We ran optB88-vdW on ordered MgZn0.75Cd0.25In [P-43m] (remark: doubtful: it includes the strain energy of another functional's geometry) and found that its formation energy is -0.06 eV/atom. When cubic BAs [F-43m] is calculated with PBEsol, the calculated band gap is 1.08 eV. In experiments on BAs (F-43m), the band gap is 1.82 eV (cubic (zinc blende), single crystal, 300 K, UV-visible absorption). When MgLuAlO4 [Imma] (-1% uniaxial strain along [010]) is calculated with r2SCAN, the volume is 11.5 Å³/atom. When LiAuH2 [R-3m] (-3% uniaxial strain along [11-20]) is calculated with r2SCAN, the volume is 10.5 Å³/atom. We ran PET-OMat-S (machine-learned potential) on Ba3Sb2 [P-3m1] (remark: without LO-TO splitting) and found that its highest zone-center phonon frequency is 106 cm-1. When Sc2MoAl3 [R-3m] is calculated with AM05, the volume is 17.7 Å³/atom. When ordered Ta0.375Nb0.625 [P4/mmm] is calculated with mBEEF, the density of states within about 0.2 eV of the Fermi level is 1.466 states/eV per atom. When IrPt [R-3m] is calculated with HISS+SOC, the density of states within about 0.2 eV of the Fermi level is 0.933 states/eV per atom and the mean Fermi velocity is 5.496 10⁵ m/s. When PdNi2AgSn2 [Cmmm] is calculated with PET-OMat-S (machine-learned potential), the lowest optical phonon at the zone centre (negative if imaginary) is 31.02 cm⁻¹. We ran PBEsol on HfZr2NbN4 [Pmmm] and found that its volume is 11.4 Å³/atom. We ran AM05 on CrMo3Ru2 [R-3m] (+2.4% biaxial strain in the (11-20) plane) and found that its density of states within about 0.2 eV of the Fermi level is 0.742 states/eV per atom, its energy relative to the unstrained cell is 23.26 meV/atom and its mean in-plane stress, positive in tension is 10.63 GPa. We ran r2SCAN+D3(BJ) on ZrTeHI [R3m] and found that its volume is 22.9 Å³/atom. When ordered AlP0.75As0.25 [P3m1] is calculated with HSE06, the lowest optical phonon at the zone centre (negative if imaginary) is 72.22 cm⁻¹. When ScTiB4 [P6/mmm] (2 + 2 superlattice) is calculated with r2SCAN, the phonon-limited resistivity at 300 K is 11.4 μΩ cm. When Y2SiSe [R-3m] is calculated with PET-OMAD-S (machine-learned potential), the lowest optical phonon at the zone centre (negative if imaginary) is 137.2 cm⁻¹. When h-BN [P6_3/mmc] (-1.5% uniaxial strain along [1-100]) is calculated with LDA, the lowest optical phonon at the zone centre (negative if imaginary) is 56.15 cm⁻¹.